Simulation summary

crystal & space group & case & method & remark & result & experiment \\
\hline
CaY2Zn2 & - & (100) film, about 12 Å thick (on the ordered crystal's own axes) & HSE06 & - & density of electronic states g(E) within roughly 0.2 eV on either side of the Fermi level 0.713 states/eV per atom & - \\
Zr3Hf2C2N3 & Cm, monoclinic & neutral N vacancy (V_N) (site 3 of 3), 30-site supercell & HSE06 & - & density of electronic states g(E) within roughly 0.4 eV on either side of the Fermi level 0.183 states/eV per atom & - \\
purple plague (Al2Au) & - & Ge substitutional on Al (Ge_Al), 1-in-16 replacement & HSE06 & doubtful: it includes the strain energy of another functional's geometry & ΔE_sub 0.93 eV & - \\
GaSc4YN6 & P3m1, trigonal & - & HSE06 & - & average volume per atom 11.5 Å^3/atom & - \\
ZnPdZrMg(110) surface & F-43m, cubic & thickness t = 18.3 Å & HISS & - & density of electronic states g(E) within roughly 0.2 eV on either side of the Fermi level 0.383 states/eV per atom & - \\
PtS & P42/m, tetragonal & Bi substitutional on Pt (Bi_Pt) (site 1 of 3), x_Bi = 12.5% & PBEsol & - & theoretical occupied-unoccupied gap 0.000 eV & - \\
orthorhombic MgSiN2 & - & Au substitutional on Si (Au_Si), x_Au = 12.5% & PBEsol+SOC & - & theoretical widest DOS gap near the Fermi level EF 2.275 eV; theoretical occupied-unoccupied gap 0.185 eV & undoped MgSiN2 (wurtzite-type superstructure, orthorhombic, Pna21): band gap 5.6 eV (powder, X-ray absorption and emission spectroscopy) \\
Mg3IrAu2 & P4/mmm & (110) surface, 13.4 Å film & PBEsol & - & density of electronic states g(E) within roughly 0.2 eV on either side of the Fermi level 0.400 states/eV per atom & - \\
Au2Cu2Sn3Bi & P3m1 & (11-20) surface, 6.4 Å film & PBEsol & doubtful & density of electronic states g(E) within roughly 0.2 eV on either side of the Fermi level 0.478 states/eV per atom & - \\
AgAu2RhSc4(11-20) surface & R-3m, rhombohedral & thickness t = 11.8 Å & LDA & - & density of electronic states g(E) within roughly 0.2 eV on either side of the Fermi level 0.772 states/eV per atom & - \\
beta-AuTi3 & Pm-3n, cubic & Cr substitutional on Ti (Cr_Ti), 1-in-24 replacement & MACE-MPA-0 (machine-learned potential) & - & ΔE_sub 0.51 eV & - \\
Ga3NiCo2 & P-3m1, trigonal & - & r2SCAN & doubtful; without LO-TO splitting & ω_max(Γ) 250 cm-1 & - \\